Sr2HfZrO6 (P4/mbm) by DFT-PBE → electron effective mass 0.68 m_0
AuAlAsCl (R3m) by PBEsol+D3(BJ) → volume 23 Å3/atom
PdAuBi8 (C222) by DFT-r2SCAN → lattice parameter a 6.668 Å, unit cell dimension b 12.86 Å, lattice constant c 6.825 Å, volumetric mass density 11.21 g cm⁻³, average nearest-neighbour interatomic distance 2.928 Å, d_min(Au–first shell) 2.969 Å
Sc2In2AlN5 (Cm) by DFT-PBEsol → electron effective mass 0.56 m_0
HfVSSe3 (P3m1) by vdW-DF2 → magnetic moment 0.2 Bohr magnetons per atom
LaAlGe (I4_1md) by DFT-PBEsol → volume 23 Å3/atom; vs expt.: volume 23.23 Å³/atom (diffraction)
AgCuCoSn (F-43m), 10 GPa by LDA (VWN) (remark: doubtful) → magnetic moment 0.1 Bohr magnetons per atom
In2GeSiO7 (Cm), +0.75% uniaxial deformation along [100] by PBE0@PBE → computed direct gap Eg,dir 5.004 eV
NaLaHfSnO6 (I-4), -1.6% uniaxial deformation along [110] by DFT-r2SCAN → volume 13 Å3/atom
Zn5S2Se2Te (I4mm) by PET-MAD-S 1.6 (machine-learned potential) → lowest optical phonon frequency at Γ (imaginary shown as negative) -39.34 cm-1
NbWS4 (P-6m2), +4.5% equibiaxial strain in (0001) by GFN1-xTB (tight binding) → lowest optical phonon frequency at Γ (imaginary shown as negative) 11.99 cm-1
TaTiSi2 (P2_1/m), lattice fixed to that of HfTiSi2 by SCAN → computed band gap 0.0 eV
OsCoNiSi6 (Imm2) by revPBE (remark: doubtful: it includes the strain energy of another functional's geometry) → E_form -0.3 eV per atom
ReO3-type WO3 by DFT-PBEsol → E_form -2.2 eV per atom; vs expt.: formation enthalpy -843 kJ/mol, or -2.18 eV/atom (ReO3 type)
Ga3PAs2 (P3m1) by DFT-PBEsol → incompressibility 74 GPa
Zn4SSe2Te (I-4) by Stillinger-Weber (force field) → C44 38.85 GPa